* Al2Hf in Cmmm: r²SCAN lowest zone-center optical phonon frequency (negative if imaginary) 135.2 cm⁻¹
* ZnSrBaF6 in Imm2: GW (G0W0@r2SCAN) calculated Eg (direct) 8.344 eV
* Sn2SiGe2 in Imm2: GGA-PBEsol E_form 0.08 eV atom⁻¹
* Ir10MoTa in C2/m: r²SCAN theoretical density 20.97 g/cm³, mean nearest-neighbor separation 2.698 Å, a 7.747 Å, cell length b 7.767 Å, c lattice constant 6.105 Å, lattice angle β of the conventional cell 108.5 deg
* AcScTeO6 in P312: HSE06 calculated Eg (direct) 4.788 eV
* Al3Cu2Ta3 in P3m1: PET-OMat-S (machine-learned potential) E_form 0.01 eV atom⁻¹
* AlNi2 in Fd-3m, lattice parameters set to Ni2In values: TPSS net magnetic moment μ 0.00 Bohr magnetons per atom
* scheelite-type MoCaO4 in I4_1/a, +2% [001] uniaxial strain: r²SCAN volume per atom 13.1 Å^3/atom [expt.: unstrained MoCaO4 (I41/a): volume = 12.99 Å³/atom (298 K, diffraction)]